| crystal | space group | system | theory | volume [Å³ per atom] | measured |
|---|---|---|---|---|---|
| RuYNaH6 | F-43m | - | GGA-PBEsol | 9.3 | - |
| TeO3 | R-3c | - | PET-MAD-S 1.6 (machine-learned potential) | 11.6 | volume 11.27 Å³/atom (diffraction) |
| Ag3Ru | P-6m2 | - | SevenNet-0 (machine-learned potential) | 16.9 | - |
| L12 InPt3 | Pm-3m | - | vdW-DF | 17.6 | volume 15.86 Å³/atom (diffraction) |
| Hf3SSe4Te | P3m1 | -1% uniaxial strain along [11-20] | r2SCAN+D3(BJ) | 25.4 | - |
| Sc6O | P-31m | - | r2SCAN meta-GGA | 21.0 | - |
| MoHfCN | Pmn2_1 | - | BEEF-vdW | 11.6 | - |
| Ca2ZrSnN4 | P2/m | at 4 GPa | HSE06 hybrid DFT | 12.8 | - |
| BiHg4Sb7 | P3m1 | - | r2SCAN meta-GGA | 30.3 | - |
| AlCu3 | I4/mmm | - | SG4 | 12.0 | - |
| Mg2Ba2Te3Se | Pm | - | GGA-PBEsol | 31.2 | - |
| nickel carbodiimide | P-6m2 | - | PET-OMat-S (machine-learned potential) | 9.8 | NiCN2 (P63/mmc): volume 9.98 Å³/atom (293 K, diffraction) |
| C2Si3 | R3m | - | PET-OMat-S (machine-learned potential) | 11.9 | - |
| AlSc2K3Sb3H3 | R3 | - | MS1 | 29.2 | - |
| KYIn2I5Cl | P1 | - | HISS | 45.0 | - |
| V3Ta | Fm-3m | - | HSE06 hybrid DFT | 14.4 | - |
| Ir2Co | P-3m1 | - | r2SCAN meta-GGA | 13.3 | - |
| AgPbSb | F-43m | - | PET-OMAD-S (machine-learned potential) | 26.7 | - |
| BSiPN4 | R3 | - | TM | 11.8 | - |
| Ga2ZnCuBa2 | P-6m2 | - | PET-OMAD-S (machine-learned potential) | 26.8 | - |
| GeSiC2 | P-6m2 | - | PET-OMAD-S+D3(BJ) (machine-learned potential) | 14.1 | - |
| Ni4Ti | I4/m | - | GGA-PBEsol | 11.2 | - |
| Cu4BaAs2 | Cmmm | pressure: 15 GPa | HSE06 hybrid DFT | 15.9 | Cu4BaAs2 (R-3m) at ambient pressure: volume 18.09 Å³/atom (diffraction) |
| Mg2Cd2S3Se | Pmm2 | - | r2SCAN+SOC | 24.8 | - |
| ZnHgS2 | Pna2_1 | - | r2SCAN+rVV10 | 22.2 | - |
| RuGe2 | C2/m | +1% uniaxial strain along [100] | r2SCAN meta-GGA | 15.6 | - |
| NaAlPH | P63mc | - | r2SCAN meta-GGA | 17.2 | - |
| CaSrF2 | R-3m | - | DFT-LDA | 21.4 | - |
| indium sulfide | C2/m | (001) in-plane biaxial strain of +2% | DFT-LDA | 22.8 | unstrained In2S3 (R-3c): volume 21.83 Å³/atom (diffraction) |
| CaGaTaO5 | C2/c | - | MACE-MPA-0 (machine-learned potential) | 13.5 | - |
| PdIrZr6 | I4/mmm | - | HSE12s | 20.5 | - |
| MoW2Ta3 | Cmm2 | - | optB88-vdW | 16.9 | - |